First-principles data

Crystal	Space group	System	Functional	Remark	Highest Γ-point phonon frequency [1/cm]	experiment
NaLiCu2S2	Immm	-	MACE-MPA-0 (machine-learned potential)	without LO-TO splitting	407	-
YPbPS	P4/mmm	-	SevenNet-0 (machine-learned potential)	without LO-TO splitting	205	-
Cd3ZnSeTe3	R3m	-	PBEsol	without LO-TO splitting	191	-
LaPtCdCu	F-43m	-	SevenNet-l3i5 (machine-learned potential)	without LO-TO splitting	120	-
Ta3NbTi2C6	Pm	-	SevenNet-l3i5 (machine-learned potential)	without LO-TO splitting	680	-
TaNbP2	Pmma	-	PBEsol	without LO-TO splitting	398	-
Hg2SSe	P3m1	-	Stillinger-Weber (force field)	without LO-TO splitting	341	-
Sc2GaAlO6	R3	-	MACE-MPA-0 (machine-learned potential)	without LO-TO splitting	652	-
chalcopyrite AgGaS2	I-42d	+1% biaxial strain in the (001) plane	PET-OMat-S (machine-learned potential)	without LO-TO splitting	334	unstrained AgGaS2 (I-42d): highest zone-centre phonon 368.3 cm⁻¹ (E(TO) mode)
SC16 GaAs	-	-	LDA	doubtful; without LO-TO splitting	258	GaAs (F-43m): highest zone-centre phonon 268.2 cm⁻¹ (far-infrared ellipsometry)
Mn7FeNi8	Fmmm	-	PBE	without LO-TO splitting	277	-
AuCuHgI4	P222	-	PBEsol	without LO-TO splitting	165	-
BaMgC2O6	R-3m	ε_biax = +0.75% in the (10-10) plane	PBE	without LO-TO splitting	1418	-
MoCuAl10	R-3	-	PET-OMat-S (machine-learned potential)	without LO-TO splitting	379	-
KCo2Al9	P6/mmm	-	LDA	without LO-TO splitting	464	-
CuInSe2	P-4m2	-	WC	without LO-TO splitting	208	CuInSe2 (I-42d): highest zone-centre phonon 212 cm⁻¹ (unpolarised far-infrared reflectivity)